Simulation summary

- rutile SnO$_{2}$ [P4$_{2}$/mnm], (110)-oriented surface, thickness t = 6.8 Å: HSE06@PBE ionization potential 9.11 eV [expt.: SnO2 (rutile, P42/mnm): ionisation energy 8.5 eV]
- orthorhombic ordered W$_{0.5}$Mo$_{0.5}$Si$_{2}$ [Cmmm]: WC (remark: doubtful: it includes the strain energy of another functional's geometry) energy of formation -0.49 eV per atom
- rhombohedral PbBi$_{2}$Te$_{4}$ [R3m]: rev-vdW-DF2 volume 34.9 Å³ per atom
- monoclinic CoGe, (110)-oriented surface, thickness t = 3.6 Å: DFT-PBE mean distance to the nearest neighbour 2.277 Å, distance between the film's outermost nuclei 3.752 Å, shortest distance between two atoms 2.259 Å
- cubic Ba$_{2}$MnMoO$_{6}$ [Fm$\bar{3}$m]: DFT-PBEsol lattice constant a 8.023 Å [expt.: a = 8.168 Å (diffraction)]
- pyrite-type NiS$_{2}$, (001)-oriented surface, thickness t = 8.3 Å: DFT-r2SCAN work function 4.90 eV
- α-AgF$_{2}$ [Pbca], free-standing 2D crystal, 1-layer: r2SCAN+D3(BJ) work function 7.36 eV
- triclinic ordered Al$_{0.75}$In$_{0.25}$P$_{0.5}$As$_{0.5}$ [P1]: DFT-HSE06 computed band gap 2.15 eV